[DFT (r2SCAN)] Hf2Nb2CrN5 (I4/mmm), -2.4% biaxial strain in the (001) plane: net spin moment = 0.3 Bohr magnetons per atom
[DFT (LDA)] RbFeF4 (P4/mmm): net spin moment = 0.0 Bohr magnetons per atom
[DFT (PBEsol)] ScZnAlC₂ (P4̄m2, No. 115): crystallographic density D_x = 4.063 g/cc, average distance from each atom to its closest neighbor = 2.198 angstrom, a = 3.651 angstrom, cell length c = 4.946 angstrom, mean Al-site bond distance (CN = 6) = 2.302 angstrom
[PET-MAD-S 1.6 (machine-learned potential)] InAlPAs (Pmm2): cell volume per atom = 24 Å³/atom
[PET-OMat-S (machine-learned potential)] ErS (Fm-3m) (remark: not the ground state): formation energy per atom = -2.0 eV/atom
[HSE06@PBE] antifluorite Mg2Ge (Fm-3m): calculated smallest valence-to-conduction band gap at the same k-point = 1.704 eV [observed: smallest direct gap = 1.6 eV (fluorite, Γ15 to Γ1 transition, from optical spectra)]
[MACE-MPA-0 (machine-learned potential)] NbSiC2 (P63mc): VRH shear modulus G = 49.81 GPa, VRH Young's modulus = 131.8 GPa, c11 = 206.3 GPa, c12 = 85.38 GPa, c13 = 90.88 GPa, c33 = 172.6 GPa
[PET-OMat-S (machine-learned potential)] Ti₂NbGe₆ (C222, No. 21), under biaxial strain of -1% in the (010) plane: cell volume per atom = 16 Å³/atom
[DFT (PBE)] Ga (gallium) (Im3̄m, No. 229) (remark: doubtful): crystallographic density D_x = 6.022 g/cc [observed: Ga (orthorhombic, Cmce): density = 5.9 g/cm³ (293 K)]
[DFT (PBEsol)] zinc-blende AlAs (F-43m), at 3 GPa: cell volume per atom = 22 Å³/atom [observed: AlAs (F-43m) at ambient pressure: volume = 22.67 Å³/atom (diffraction)]
[DFT (LDA)] Zn₈S₇Se (P3m1, No. 156): cell volume per atom = 19 Å³/atom
[HSE06@PBE] Zn₂SnGeO₆ (R3, No. 146), +1.6% biaxial strain in (101̄0), no Poisson relaxation: calculated smallest valence-to-conduction band gap at the same k-point = 2.897 eV